DFT results

Crystal  Space group  Case  measured  Method  Result
LiTe2  P-3m1  -  -  r2SCAN+rVV10  net spin moment 0.0 μB per atom
HfSb2  P4/nmm  -  -  r²SCAN  formation enthalpy -0.4 eV atom⁻¹
CsNbWO6  Ima2  -  -  DD-r2SCANH with spin-orbit coupling  DD-r²SCANH direct–fundamental gap difference Eg,dir − Eg 0.24 eV
Pt2Ga  Fm-3m  -  -  r²SCAN  formation enthalpy -0.6 eV atom⁻¹
Na3Ra5Pt  I4mm  -  -  PBEsol with the coupling to phonons  γ 12.96 mJ/(mol K²)
Hf5SbTe4  Amm2  -  -  rev-vdW-DF2  net spin moment 0.0 μB per atom
Ca9P  P-3m1  -  -  r²SCAN  median-to-maximum ratio of the plasma frequencies along the three principal axes 1
Ca(SCN)2  C2/c  -  -  HSE  calculated Eg^dir 4.81 eV; density 2.09 g/cm³; energy relative to competing phases 257 meV/atom
V6TcSi  Pm-3  -  -  r²SCAN  calculated band-gap energy 0.0 eV
TaSbO4  Cc  -  TaSbO4 (Pna21): band gap 3.7 eV (powder, diffuse reflectance)  HSE  calculated Eg^dir 3.89 eV
ordered KSn0.5Ge0.5Sb  R3m  -  -  r2SCAN+rVV10, averaged at 300 K  average hole effective mass 0.36 m0
ZnIn2S4  P63mc  -  band gap 2.5 eV (hexagonal, powder, 300 K, UV-Vis diffuse reflectance)  HSE  calculated Eg^dir 1.08 eV
YRh3Si2  Imma  -  -  r2SCAN+rVV10  width of the photon-energy range with indefinite permittivity 0.00 eV; chroma √(a*² + b*²) 10; L* 78; a* (redness/greenness) -3; b* component in CIE L*a*b* color space 9; minimum plasma frequency over polarization directions 1.92 eV
monoclinic Ga2S3  Cc  -  -  r2SCAN+rVV10  lowest optical phonon frequency 73 1/cm; top of the phonon spectrum at Γ with the LO–TO correction applied 434 1/cm; total bandwidth of hyperbolic dispersion 131 1/cm
CaUO4  R-3m  -  density 7.45 g/cm³  r2SCAN+rVV10  density 7.52 g/cm³; energy relative to competing phases -144 meV/atom; E_coh per atom 6.79 eV atom⁻¹
Tl2VO2F3  Cm  -  -  r²SCAN  formation enthalpy -2.3 eV atom⁻¹
RbNaAsH  P3m1  -  -  r2SCAN+rVV10  formation enthalpy -0.4 eV atom⁻¹
LiPt2Bi3  Fmm2  -  -  GGA-PBE  formation enthalpy -0.3 eV atom⁻¹
BaCuS4  P4/m  -  -  linear response in PBEsol  electron-phonon coupling constant 0.23
Tc5CoRhGe  Amm2  -  -  a learned potential, which relaxed it where DFT didn't  MLIP equilibrium volume V0 13.56 Å3/atom; ΔEf (MLIP-only relaxation) -0.039 eV atom⁻¹; E_hull (ML potential only, no DFT relaxation) 118 meV/atom
As2TeSe2  R-3m  temperature: 600  -  scattering in proportion to the density of states in r2SCAN with spin-orbit coupling  thermoelectric power of the undoped compound at 600 K, with relaxation time inversely proportional to the density of states -98 uV/K
Zr3FeAl3Ge2  P-62m  -  -  r²SCAN  density 6.03 g/cm³; E_coh per atom 5.10 eV atom⁻¹; density of states at the Fermi level 0.461 per eV per atom
BaCeNi2P2  P-3m1  -  -  GGA-PBEsol  phonon contribution to the resistivity at T = 300 K along the best-conducting axis 46.29 micro-ohm cm; ratio of the resistivity along the least conductive direction to that along the most conductive 1.50; resistivity due to phonon scattering at 77 K, calculated with Ziman's formula 7.96 micro-ohm cm; temperature coefficient of the phonon-limited resistivity at 300 K 0.37 % per K; electron momentum relaxation time at 300 K (Drude model) 24.3 fs; plasma frequency (PBEsol) 1.97 eV
Y2AsTe  P6_3/mmc  -  -  r2SCAN, from the optical spectrum  plasma frequency of the conduction electrons 3.44 eV
LiMg2SbTe  P3m1  -  -  HSE  calculated Eg^dir 2.42 eV
Rb2Ba2Pt  R-3m  -  -  r2SCAN+rVV10  cell volume per atom 59 Å3/atom
LiMgIn2  P4/mmm  wavelength: 225, thickness: 10  -  r2SCAN, for the best-conducting or the mean polarisation  Epl of the lowest plasmon mode (best-conducting or average polarization) 11.50 eV
Sr2CaPd2  R-3  -  -  r2SCAN, from the optical spectrum  plasma frequency of the conduction electrons 2.30 eV
ordered YHg0.5Zn1.5  P6/mmm  wavelength: 633, thickness: 10  -  r2SCAN+rVV10  minimum plasma frequency over polarization directions 3.96 eV; reflectance (633 nm) 57 %; localised surface plasmon Q factor (−ε1/ε2) for 633 nm light 0.47; L* 77; a* (redness/greenness) 1; b* component in CIE L*a*b* color space 18
SrPtGa  Pnma  -  -  r2SCAN, for the best-conducting or the mean polarisation  Epl of the lowest plasmon mode (best-conducting or average polarization) 12.19 eV
SrAg2GeS4  I-42m  -  -  r2SCAN with independent particles and r2SCAN's gap  electronic contribution to the relative permittivity at the independent-particle level 6.52; spread in the absorption edge across light polarizations 0.02 eV
SnAs2S  Pm  -  -  r2SCAN+rVV10  cell volume per atom 27 Å3/atom